Calculated properties

When Zr substituting for Dy (Zr_Dy) in DyRh₂Si₂ (I4/mmm) (1 in 5) is calculated with DFT-r2SCAN (remark: doubtful: it includes the strain energy of another functional's geometry), the substitution energy is 0.68 eV.

We ran DFT-HSE06 on ordered CuInSi₀.₅Ge₀.₅Se₄ (C2) and found that its E_form is -0.52 eV atom⁻¹.

We ran DFT (LDA) on a 2D sheet of Pb₅S₂I₆ (C2/m) (1 layer) and found that its calculated electronic band gap is 2.15 eV. In the lab, bulk Pb5S2I6 (C2/m) shows an optical gap of 2.0 eV (approximate value, reflection spectra).

We ran DFT-PBEsol on Bi substituting for Sb (Bi_Sb) (site 2 of 2) in CaRhSb₂ (R3m) (1 in 16) and found that its cell parameter a is 4.262 Å, its lattice parameter c is 18.37 Å, its mean distance between the dopant and its 3 nearest neighbours is 2.812 Å and its change in average atomic volume is 0.388 %.

When Nb3CrAl2C2 (P3m1) is calculated with DFT-HSE06, the DOS near E_F (about ±0.2 eV) is 0.297 states/eV per atom.

When the neutral Ni vacancy (V_Ni) in NiIn₅ (I4/mcm) (24-atom cell, In-rich) is calculated with DFT-r2SCAN, the defect formation energy is 0.29 eV.

When ordered GaAlSTe₀.₅Se₁.₅ (P1) is calculated with DFT-r2SCAN, the volume is 25.5 Å3/atom.

When a (100) surface slab of GaSb (about 14 Å thick, with P for the outermost Sb) is calculated with DFT-PBEsol, the DOS near E_F (about ±0.2 eV) is 0.410 states/eV per atom.

When substitutional B on the Zn site (site 2 of 2) in trigonal CdHg3Zn2S6 (P3m1) (1 in 6) is calculated with WC, the calculated gap between the highest occupied and lowest unoccupied levels is 0.000 eV.

When the BaScAu (100) surface (P4/nmm) (12.0 Å film) is calculated with BEEF-vdW, the DOS near E_F (about ±0.2 eV) is 1.548 states/eV per atom.

We ran r²SCAN+SOC on the neutral Mo vacancy (V_Mo) in HfZrMoN₃ (P6̄m2) (48-atom cell) and found that its DOS near E_F (about ±0.4 eV) is 0.473 states/eV per atom.

When the CaGe₃ (100) surface (I4/mmm) (7.6 Å film) is calculated with PET-MAD-S 1.6 (machine-learned potential), the surface formation energy is 0.49 J/m2.

We ran DFT-PBEsol on Na₂Cu₂CrTe₄ (C2/m) and found that its magnetic moment per atom is 0.30 μB per atom.

When Al substituting for Ge (Al_Ge) (next to 4 Co) in Sr₂RuCo₃Ge₄ (C222) (1 in 12) is calculated with DFT-PBEsol (remark: doubtful: it relaxed to a cell whose proportions differ from the given one's by over 8%), the DOS near E_F (about ±0.4 eV) is 0.610 states/eV per atom.

We ran GW (G0W0 from r²SCAN) on 4H-CdBr₂ and found that its calculated minimum vertical band gap is 4.762 eV. Measurements on CdBr2 (R-3m) find a band gap of 4.47 eV.

We ran DFT-r2SCAN on a neutral Co-on-Ru antisite defect (Co_Ru) (next to 4 Co, 2 Ge, 2 Ru and 6 Si) in Ru₃Co₃Ge₂Si₄ (Amm2) (36-atom cell, from the pure elements) and found that its defect formation energy is 0.48 eV.

We ran DFT-PBEsol on Y7TaIr6Au2 (I4mm) (close pair) and found that its DOS near E_F (about ±0.4 eV) is 0.593 states/eV per atom and its pair interaction energy (negative = attractive) is -0.637 eV.

When the (001) surface of Pd4Ni (I4/mmm) (9.3 Å film) is calculated with vdW-DF-cx, the vacuum work function is 5.12 eV.

We ran vdW-DF-C09 on the neutral Mo self-interstitial (Moᵢ) in MoPd₁₂ (Im3̄) (26-atom cell) and found that its DOS near E_F (about ±0.4 eV) is 1.011 states/eV per atom.

When the Ba₂PbF₆ (100) surface (Immm) (8.6 Å film) is calculated with N12, the CBM depth below vacuum is 1.18 eV.

We ran HSEsol on a neutral Te interstitial in Mo3ReS6Te2 (Pmm2) (24-atom cell) and found that its DOS near E_F (about ±0.4 eV) is 0.136 states/eV per atom.

When Tl₂HgSnTe₄ (I4̄2m) is calculated with vdW-DF3-opt1, the volume is 31.7 Å3/atom. In experiments on it, the volume is 31.54 Å³/atom (175 K, diffraction).

When a 2D sheet of CoI₃ (C2/m) (2 layers) is calculated with DFT-HSE06, the CBM depth below vacuum is 4.25 eV.

We ran DFT-HSE06 on BiMoN₃ (C2/c) and found that its strong optical absorption onset E_onset at 10 μm⁻¹ is 2.166 eV, its 589 nm reflectivity is 33.46 %, its index of refraction n for 589 nm light is 3.701, its extinction coefficient at 589 nm is 0.387, its index of refraction n for 193 nm light is 2.112 and its extinction coefficient at 193 nm is 1.848.

We ran DFT-r2SCAN on Al substituting for Ni (Al_Ni) in MnFe₂Ni (P4mm) (1 in 9) (remark: doubtful) and found that its near-E_F spin polarization is -14.50 %, its total spin moment per cell is 79.01 Bohr magnetons and its maximum local spin moment is 3.050 Bohr magnetons.

We ran DFT (LDA) on InScAl₂O₆ (Cm) (remark: doubtful: it includes the strain energy of another functional's geometry) and found that its E_form is -3.10 eV atom⁻¹.

When Nb substituting for Mg in MgGeAs2 (I-42d) (1 in 10) is calculated with DFT-HSE06 (remark: doubtful), the calculated largest gap near E_F is 0.515 eV.

We ran DFT-HSE06 on ordered Sr₀.₇₅Ca₀.₂₅ZrO₃ (Pm) and found that its strong optical absorption onset E_onset at 10 μm⁻¹ is 5.848 eV, its 589 nm reflectivity is 11.20 %, its index of refraction n for 589 nm light is 2.006, its extinction coefficient at 589 nm is 0.000, its index of refraction n for 193 nm light is 2.696 and its extinction coefficient at 193 nm is 0.499.

When the neutral Pt vacancy (V_Pt) in TiCo₄Pt (F4̄3m) (24-atom cell) is calculated with DFT (LDA), the DOS near E_F (about ±0.4 eV) is 1.421 states/eV per atom, the near-E_F spin polarization is -55.22 %, the total spin moment per cell is 20.75 Bohr magnetons and the maximum local spin moment is 1.387 Bohr magnetons.

When the TaNb₂W₃ (101) surface (P4/mmm) (12.2 Å film) is calculated with HSE03 (remark: doubtful: it includes the strain energy of another functional's geometry), the surface formation energy is 3.45 J/m2.

When C substituting for B (C_B) in a sheet of BSe (1 in 32) is calculated with DFT-HSE06 (remark: doubtful: differences from other cells or methods may come from unequal k-meshes, smearings or other settings), the calculated largest gap near E_F is 2.274 eV, the total spin moment per cell is 1 Bohr magnetons and the maximum local spin moment is 0.186 Bohr magnetons.

We ran DFT-HSE06 on Al substituting for Ge (Al_Ge) in ordered Mg₂IrGe₀.₅Si₀.₅ (P6̄m2) (1 in 4) and found that its substitution energy is -0.06 eV.